Task: estimate the MS2 result for TiFe3Al2 (space group P4/mmm) (-1.2% biaxial strain in the (001) plane).
Answer: V/N 12.0 A^3/atom

Task: estimate the r2SCAN+D3(BJ) result for C6H6N2O2 (space group Pna21) (at 2 GPa).
Answer: V/N 8.2 A^3/atom
Measurements on C6H6N2O2 (Pna21) at ambient pressure find a volume of 9.22 Å³/atom (100 K, diffraction).

Task: estimate the DFT (r2SCAN) result for tetragonal Ba6Bi3N2 (space group I4/mmm, #139) (uniaxially strained by +1% along [110]).
Answer: V/N 37.9 A^3/atom

Task: estimate the PET-OMat-S+D3(BJ) (machine-learned potential) result for monoclinic Ti2Sn3S5Se5 (space group Cm, #8) (+4.5% equibiaxial strain in (001)).
Answer: V/N 23.1 A^3/atom

Task: estimate the hybrid DFT (HSE06) result for Y3Cu4Ge4 (space group Immm).
Answer: V/N 17.7 A^3/atom

Task: estimate the DFT (PBEsol) result for tetragonal MgAg2SiTe4 (space group I-42m, #121) (uniaxially strained by -1.5% along [110]).
Answer: V/N 30.3 A^3/atom

Task: estimate the PET-OMat-S (machine-learned potential) result for V3Co (space group P63/mmc).
Answer: V/N 12.8 A^3/atom

Task: estimate the DFT (r2SCAN) result for orthorhombic HfTa3Zr4 (space group Cmmm, #65).
Answer: V/N 20.9 A^3/atom

Task: estimate the DFT (PBEsol) result for rhombohedral Ag4BaAs2 (space group R-3m, #166).
Answer: V/N 21.3 A^3/atom

Task: estimate the HISS result for orthorhombic TaPd3 (space group Pmmn, #59).
Answer: V/N 15.1 A^3/atom
When TaPd3 (I4/mmm) is measured, the volume is 15.01 Å³/atom (diffraction).

Q: What does rVV10 give for monoclinic TaTi2Se6 (space group C2/m, #12)?
A: The V/N is 23.2 A^3/atom.

Q: What does HSE06+D3 give for triclinic Pb4H6Cl10Si4 (space group P-1, #2) (under 1.5 GPa)?
A: The V/N is 23.0 A^3/atom.

Task: estimate the PET-OMAD-S (machine-learned potential) result for triclinic Ba4SnGe3O12 (space group P1, #1) (+1% equibiaxial strain in (001)).
Answer: V/N 17.3 A^3/atom

Q: What does DFT (r2SCAN) give for trigonal NbMn8Ni3 (space group P3m1, #156) (remark: doubtful)?
A: The V/N is 12.9 A^3/atom.

Q: What does rev-vdW-DF2 give for PdS6Br2 (space group P-1) (-1% uniaxial strain along [001])?
A: The V/N is 23.4 A^3/atom.

Q: What does DFT (r2SCAN) give for orthorhombic Pt5Ni3 (space group Cmmm, #65)?
A: The V/N is 13.8 A^3/atom.